Computed values

In₂GeTe in I-42d by G₀W₀@r2SCAN => calculated QP gap at the G0W0 level 0.44 eV
scandium titanium oxide (Sc₂TiO₅) in Cmc2₁ by G₀W₀@r2SCAN => calculated QP gap at the G0W0 level 5.52 eV
Al₂Te₄O₁₁ in P2₁/c by G₀W₀@r2SCAN => calculated QP gap at the G0W0 level 4.77 eV
ordered Ga₀.₇₅Al₀.₂₅N in Pm by G₀W₀@r2SCAN => calculated QP gap at the G0W0 level 4.12 eV [experiment: Ga0.75Al0.25N (alloy): optical gap 4.2 eV (film, nanostructure, 10 K, approximate absorption edge, waveguide layer in GaN quantum dot heterostructure, photoluminescence excitation)]
calcium lead selenide (Ca₃PbSe₄) in R-3m by G₀W₀@r2SCAN => calculated QP gap at the G0W0 level 3.03 eV
ordered Mg₀.₂₅Zn₀.₇₅S in P-43m by G₀W₀@r2SCAN => calculated QP gap at the G0W0 level 4.07 eV [experiment: Mg0.25Zn0.75S (alloy, P63mc): band gap 3.95 eV (film, 300 K, optical transmission)]
sodium aluminum iodide (NaAlI₄) in Pnma by G₀W₀@r2SCAN => calculated QP gap at the G0W0 level 5.80 eV
GaZnAsS in R3m by G₀W₀@r2SCAN => calculated QP gap at the G0W0 level 2.06 eV
Ga₄GeSb₂Te in I-42m by G₀W₀@r2SCAN => calculated QP gap at the G0W0 level 0.91 eV
CdAg₂SiS₄ in Pc, atoms: as cut by G₀W₀@r2SCAN => calculated QP gap at the G0W0 level 2.73 eV [experiment: CdAg2SiS4 (Pmn21): band gap 2.56 eV (powder, diffuse reflectance)]
NbInSrBaO₆ in F-43m by G₀W₀@r2SCAN => calculated QP gap at the G0W0 level 5.65 eV
barium lanthanum niobium oxide (Ba₂LaNbO₆) in C2/m by G₀W₀@r2SCAN => calculated QP gap at the G0W0 level 4.95 eV